tetragonal NiSi₃P₄ [I4̄2m], at a pressure of 4 GPa | PBE | lattice constant a 5.144 Å | unit-cell edge length c 10.32 Å | ρ_calc 3.247 g/cm³ | nearest-neighbor distance averaged over all atoms 2.188 Å; vs observed: NiSi3P4 (tetragonal famatinite type, I-42m) at ambient pressure: a = 5.155, c = 10.345 Å (300 K, powder XRD)
TiVO4 [P21/m], -2% uniaxial strain along [010] | PBEsol | lattice constant a 5.755 Å | b lattice parameter 3.596 Å | unit-cell edge length c 9.113 Å | ρ_calc 2.868 g/cm³ | nearest-neighbor distance averaged over all atoms 1.781 Å | min. O–1NN distance 1.693 Å
α-Al2O3 [R-3c], -3.6% biaxial strain in the (0001) plane | PBE | lattice constant a 4.635 Å | unit-cell edge length c 13.35 Å | ρ_calc 4.090 g/cm³ | nearest-neighbor distance averaged over all atoms 1.835 Å | min. O–1NN distance 1.835 Å | longest O–neighbour distance in the first coordination sphere 1.957 Å; vs observed: unstrained Al2O3 (corundum, R-3c): a = 4.75, c = 12.96 Å; unstrained Al2O3 (sapphire, R-3c): density = 3.98 g/cm³ (293 K)
tetragonal Pb₂SnZrO₆ [P4/mmm], at a pressure of 12 GPa | PBEsol | lattice constant a 5.673 Å | unit-cell edge length c 4.042 Å | ρ_calc 9.195 g/cm³ | nearest-neighbor distance averaged over all atoms 2.169 Å | ⟨d⟩ from the Zr site to its 6 NNs 2.021 Å
hexagonal RbZrBr₃ [P6₃/mmc] | PBEsol | lattice constant a 7.851 Å | unit-cell edge length c 5.665 Å | ρ_calc 4.573 g/cm³ | nearest-neighbor distance averaged over all atoms 2.924 Å | min. Br–1NN distance 2.765 Å | longest Br–neighbour distance in the first coordination sphere 2.765 Å
rhombohedral ordered In₀.₄Ga₀.₂Al₀.₄P [R3m] | PBEsol | lattice constant a 3.976 Å | unit-cell edge length c 48.82 Å | ρ_calc 3.787 g/cm³ | nearest-neighbor distance averaged over all atoms 2.394 Å
hexagonal Pd₃Ni₃GeSi₂ [P6̄], under biaxial strain of +0.8% in the (0001) plane | PBEsol | lattice constant a 6.199 Å | unit-cell edge length c 3.423 Å | ρ_calc 9.099 g/cm³ | nearest-neighbor distance averaged over all atoms 2.374 Å | min. Si–1NN distance 2.315 Å | longest Si–neighbour distance in the first coordination sphere 2.492 Å
monoclinic Ti₃VO₈ [Cm], under biaxial strain of +1% in the (001) plane | PBEsol | lattice constant a 12.21 Å | b lattice parameter 3.751 Å | unit-cell edge length c 6.459 Å | ρ_calc 3.791 g/cm³ | nearest-neighbor distance averaged over all atoms 1.844 Å | min. V–1NN distance 1.795 Å
Mg2STe [P3m1], -2% biaxial strain in the (0001) plane | PBEsol | lattice constant a 4.207 Å | unit-cell edge length c 14.08 Å | ρ_calc 3.205 g/cm³ | nearest-neighbor distance averaged over all atoms 2.545 Å | min. Te–1NN distance 2.698 Å | longest Te–neighbour distance in the first coordination sphere 2.790 Å
orthorhombic IrMoO₅ [Amm2], under biaxial strain of -0.8% in the (001) plane | PBEsol | lattice constant a 3.725 Å | b lattice parameter 3.873 Å | unit-cell edge length c 12.38 Å | ρ_calc 6.844 g/cm³ | nearest-neighbor distance averaged over all atoms 1.873 Å | min. Ir–1NN distance 1.862 Å
rhombohedral KLaNBr [R3m], under biaxial strain of +1.6% in the (112̄0) plane | PBEsol | lattice constant a 3.928 Å | unit-cell edge length c 22.91 Å | ρ_calc 4.488 g/cm³ | nearest-neighbor distance averaged over all atoms 2.772 Å | min. La–1NN distance 2.395 Å | longest La–neighbour distance in the first coordination sphere 2.422 Å
tetragonal ordered Ba₀.₅Ca₀.₅NbO₃ [P4/mmm], at a pressure of 10 GPa | r²SCAN | lattice constant a 3.986 Å | unit-cell edge length c 7.958 Å | ρ_calc 6.031 g/cm³ | nearest-neighbor distance averaged over all atoms 2.141 Å
trigonal ordered Sn₀.₂₅Si₁.₇₅GeC [P3m1], at a pressure of 10 GPa | PBEsol (remark: doubtful: the cells may differ in a second way, such as a distortion that only some of them made, so their differences needn't come from the stated change) | lattice constant a 2.958 Å | unit-cell edge length c 29.27 Å | ρ_calc 4.896 g/cm³ | nearest-neighbor distance averaged over all atoms 2.063 Å | min. Ge–1NN distance 2.427 Å | longest Ge–neighbour distance in the first coordination sphere 2.947 Å
monoclinic BaPbSn₂S₄ [C2/m] | PBEsol | lattice constant a 13.88 Å | b lattice parameter 4.206 Å | unit-cell edge length c 7.400 Å | ρ_calc 5.558 g/cm³ | nearest-neighbor distance averaged over all atoms 2.856 Å | interaxial angle β in the conventional cell 100.7 °
trigonal AgGaOS [P3m1] | PBEsol | lattice constant a 3.350 Å | unit-cell edge length c 6.692 Å | ρ_calc 5.761 g/cm³ | nearest-neighbor distance averaged over all atoms 2.147 Å
trigonal InAlNSb [P3m1], +1% [0001] uniaxial strain | PBE | lattice constant a 3.929 Å | unit-cell edge length c 6.675 Å | ρ_calc 5.165 g/cm³ | nearest-neighbor distance averaged over all atoms 2.178 Å | min. N–1NN distance 1.876 Å | longest N–neighbour distance in the first coordination sphere 1.876 Å